We ran BEEF-vdW on Sb2O5 (space group C2/c) and found that its cell parameter a is 12.927 angstrom, its b is 4.920 angstrom, its c is 5.533 angstrom and its crystallographic angle β is 103.46 °. When Sb2O5 (C2/c) is measured, a = 12.65, b = 4.78, c = 5.42 Å (powder, X-ray diffraction, on the paper's own axes).
When KSb (space group P2_1/c) is calculated with rVV10, the cell parameter a is 7.209 angstrom, the b is 7.011 angstrom, the c is 13.434 angstrom and the crystallographic angle β is 115.34 °. Experimentally, it has a = 7.156, b = 6.917, c = 13.355 Å (diffraction, on the paper's own axes).
We ran B3LYP on HgCl2 (space group Pnma) (remark: it relaxed far from the starting structure) and found that its cell parameter a is 15.237 angstrom, its b is 6.901 angstrom and its c is 4.319 angstrom. As measured, it has a = 12.776, b = 5.986, c = 4.333 Å (on the paper's own axes).
When SbAs (space group R3m) is calculated with r2SCAN-L, the cell parameter a is 4.042 angstrom and the c is 11.837 angstrom. Experimentally, SbAs (R3m) has a = 4.066, c = 10.889 Å (single crystal, 295 K, single-crystal X-ray diffraction).
When V5Ge3 (space group I4/mcm) is calculated with revTPSS, the cell parameter a is 9.485 angstrom and the c is 4.777 angstrom. In the lab, it shows a = 9.55, c = 4.83 Å (W5Si3 type).
When CsSbSe2 (space group P2_1/c) is calculated with vdW-DF-cx, the cell parameter a is 7.483 angstrom, the b is 10.135 angstrom, the c is 7.474 angstrom and the crystallographic angle β is 102.75 °.
When Hg7InS6Cl5 (space group P-1) is calculated with RPBE (remark: it relaxed far from the starting structure), the cell parameter a is 9.415 angstrom, the b is 12.790 angstrom, the c is 15.336 angstrom, the α is 111.51 °, the crystallographic angle β is 107.78 ° and the interaxial angle gamma is 77.53 °.
When half-Heusler TiPtSn is calculated with BEEF-vdW, the cell parameter a is 6.255 angstrom. In the lab, it shows a = 6.16 Å (diffraction).
We ran r2SCAN+rVV10 on TaPt3 (space group P2_1/m) and found that its cell parameter a is 4.876 angstrom, its b is 5.546 angstrom, its c is 9.293 angstrom and its crystallographic angle β is 100.60 °.
We ran OFR2 on B2 TiFe and found that its cell parameter a is 2.926 angstrom. Experimentally, it has a = 2.976 Å (bcc).
When monoclinic TlGaSe2 is calculated with r2SCAN+rVV10, the cell parameter a is 10.753 angstrom, the b is 10.746 angstrom, the c is 15.628 angstrom and the crystallographic angle β is 100.84 °. Experimentally, TlGaSe2 (C2/c) has a = 10.772, b = 10.771, c = 15.636 Å (monoclinic layered, literature crystal structure, on the paper's own axes).
When rock-salt ZrC (space group Fm-3m) is calculated with r2SCAN-L, the cell parameter a is 4.708 angstrom. Measurements on it find a = 4.693 Å.
When fluorite-type PrH2 is calculated with r2SCAN+D4, the cell parameter a is 5.537 angstrom. When it is measured, a = 5.515 Å.
When D024 TiPd3 is calculated with PBE0, the cell parameter a is 5.497 angstrom and the c is 8.970 angstrom. As measured, it has a = 5.489, c = 8.964 Å (DO24).
When ferroelectric SrBi2Nb2O9 is calculated with B3LYP, the cell parameter a is 25.487 angstrom, the b is 5.632 angstrom and the c is 5.702 angstrom. Experiment gives it a = 25, b = 5.506, c = 5.506 Å (diffraction, on the paper's own axes).
We ran optB86b-vdW on CsSbS2 (space group P2_1/c) and found that its cell parameter a is 7.513 angstrom, its b is 9.754 angstrom, its c is 7.170 angstrom and its crystallographic angle β is 102.51 °. Measurements on it find a = 7.715, c = 7.059 Å (structure determination, on the paper's own axes).
When 1T-VSe2 is calculated with r2SCAN+D4, the cell parameter a is 3.409 angstrom and the c is 6.182 angstrom. Experiment gives it a = 3.355, c = 6.134 Å (CdI2 type).
When X2-Y2SiO5 (space group C2/c) is calculated with r2SCAN0, the cell parameter a is 14.368 angstrom, the b is 6.711 angstrom, the c is 10.391 angstrom and the crystallographic angle β is 122.22 °. As measured, Y2SiO5 (C2/c) has a = 14.406, b = 6.728, c = 10.421 Å (diffraction, on the paper's own axes).
When AlB2-type NbB2 is calculated with vdW-DF-cx, the cell parameter a is 3.105 angstrom and the c is 3.306 angstrom. As measured, NbB2 (P6/mmm) has a = 3.085, c = 3.311 Å (C32, B-rich).
We ran SCAN on TaCl4 (space group C2/m) and found that its cell parameter a is 12.103 angstrom, its b is 6.756 angstrom, its c is 8.365 angstrom and its crystallographic angle β is 131.91 °. Measurements on it find a = 11.898, b = 6.775, c = 8.145 Å (diffraction cell quoted from ICSD 402406, on the paper's own axes).
We ran vdW-DF2 on CdCl2-type CoCl2 (space group R-3m) and found that its cell parameter a is 3.667 angstrom and its c is 17.467 angstrom. Experiment gives it a = 3.544 Å (CdCl2 type).
We ran r2SCAN on Nd3Ga3Ge2O10S3 (space group P-62c) and found that its cell parameter a is 10.060 angstrom and its c is 7.357 angstrom. Experiment gives it a = 10.016, c = 7.337 Å (hexagonal, single crystal).
When Zn2In2S5 (space group R3m) is calculated with r2SCAN+D4, the cell parameter a is 3.868 angstrom and the c is 45.514 angstrom. Experiment gives it a = 3.85, c = 46.27 Å (IIIa, 300 K).
We ran HSE06 on L12 ThRh3 and found that its cell parameter a is 4.085 angstrom. Experimentally, it has a = 4.173 Å (diffraction).